Computed values

MgMoRh$_2$ (space group P4/mmm, no. 123), In$_\text{Mg}$ defect, site fraction 1/8 / r2SCAN / near-Fermi-level density of states (DOS, window half-width ≈ 0.4 eV): 0.605 states/eV per atom
In$_3$Ga$_5$P$_7$As (space group Cm, no. 8), Ge$_\text{Ga}$ defect (site 2 of 5), site fraction 1/10 / LDA (remark: doubtful) / total magnetization of the cell: 0.004 μB / highest spin magnetic moment among all atomic sites: 0.000 μB
Mn$_2$Fe(001) slab (space group C2/c, no. 15), 5.9 Å slab / PBEsol (remark: doubtful) / calculated band gap: 0.00 eV
scheelite-type YVO4 (space group I41/a), H substituting for O, 12.5% H / PBEsol / total magnetization of the cell: 1 μB / highest spin magnetic moment among all atomic sites: 0.653 μB
hP12-WB$_2$, F$_\text{B}$ defect (site 3 of 3), site fraction 1/32 / r2SCAN / unit cell dimension a: 3.027 Å / c-axis length: 13.99 Å / average of the 3 shortest interatomic distances from the doping site: 2.102 Å / ΔV$_{atom}$/V$_{atom}$: 1.279 %
HCdOF, (010) film, about 11 Å thick (on the ordered crystal's own axes), with Cl for the outermost F / mTASK / ionisation energy: 7.73 eV
Ti4RuAlN2 (space group P-6m2), (11-20) surface, 5.9 Å film / r2SCAN+SOC / workfunction: 3.44 eV
MoMn$_2$B$_4$(100) slab (space group Immm, no. 71), 4.5 Å slab / BEEF-vdW (remark: doubtful: it includes the strain energy of another functional's geometry) / surface energy: 3.18 J/m2
Ba$_4$Ag$_3$Ga (space group Pmm2, no. 25), neutral V$_\text{Ba}$ defect (next to 5 Ag and 2 Ga), 32-atom simulation cell / r2SCAN / near-Fermi-level density of states (DOS, window half-width ≈ 0.4 eV): 0.778 states/eV per atom
Cu$_3$Al (space group P6$_3$/mmc, no. 194) / WC / near-Fermi-level density of states (DOS, window half-width ≈ 0.2 eV): 0.310 states/eV per atom
Heusler DyPd₂In / SevenNet-0 (machine-learned potential) / atomic volume: 19.7 Å³/atom [observed: volume = 18.97 Å³/atom (diffraction)]
Y2SSe2 (space group Cmcm), Sb substituting for S, 1 in 6 / r2SCAN+rVV10 / calculated maximum gap around the Fermi energy: 0.427 eV / calculated HOMO-LUMO energy gap ΔE$_{HL}$: 0.000 eV
InGa2As3 (space group P1), Sn substituting for In, 1 in 6 / r2SCAN / unit cell dimension a: 5.837 Å / lattice constant b: 7.133 Å / c-axis length: 8.254 Å / average of the 4 shortest interatomic distances from the doping site: 2.645 Å / ΔV$_{atom}$/V$_{atom}$: 1.201 %
RhPt(10$\bar{1}$1) slab (space group R$\bar{3}$m, no. 166), 9.4 Å slab / PBEsol / surface energy: 2.36 J/m2
CoPdNi$_{10}$ (space group Imm2, no. 44), neutral Pd$_\text{Ni}$ defect (site 6 of 7), 36-atom simulation cell / r2SCAN / average nearest-neighbor outward relaxation at the defect site: 0.052 Å / largest displacement of a host atom: 0.065 Å
Mg2Zn3Se2Te3 (space group R3m), (11-20) surface, 6.4 Å film / r2SCAN / ionisation energy: 5.65 eV
NaLiInGaS$_4$ (space group C2, no. 5) / optB88-vdW / atomic volume: 24.1 Å³/atom
C15 TaCo2 (space group Fd-3m), Sb substituting for Co, 1 in 16 / HSEsol / near-Fermi-level density of states (DOS, window half-width ≈ 0.4 eV): 0.452 states/eV per atom / DOS spin polarization near E$_F$: 14.80 % / total magnetization of the cell: 33.85 μB / highest spin magnetic moment among all atomic sites: 2.290 μB
Rh (space group Fm-3m) / r2SCAN+rVV10 / near-Fermi-level density of states (DOS, window half-width ≈ 0.4 eV): 1.335 states/eV per atom
ordered W$_{0.5}$Mo$_{0.5}$Pd$_2$(110) slab (space group P4/mmm, no. 123), 7.7 Å slab / HSE06 / calculated band gap: 0.00 eV
Co$_2$AgAl$_3$ (space group P4/mmm, no. 123) / SevenNet-l3i5 (machine-learned potential) / C$_{44}$: 20.12 GPa / Poisson's ratio ν$_H$ in the Hill approximation: 0.369 / isotropic aggregate V$_P$: 5.043 km/s / shear sound speed (polycrystalline): 2.296 km/s / Θ$_D$ (elastic): 325.4 K
Ga$_3$Al$_3$As$_4$Sb$_2$ (space group Pmm2, no. 25), neutral Al$_\text{i}$ defect, supercell size: 24 atoms, reference: pure elements / r2SCAN+rVV10 (remark: doubtful: it includes the strain energy of another functional's geometry) / formation energy E$_f$: 2.91 eV
Hf$_2$ZrNb$_2$S$_{10}$ (space group P3m1, no. 156) / r2SCAN+D3(BJ) / unit cell dimension a: 3.539 Å / c-axis length: 29.32 Å
NbTi5Si6 (space group Immm), Ge substituting for Si (site 1 of 3), 1 in 12 / optB88-vdW (remark: doubtful: it includes the strain energy of another functional's geometry) / energy of substitution: 0.19 eV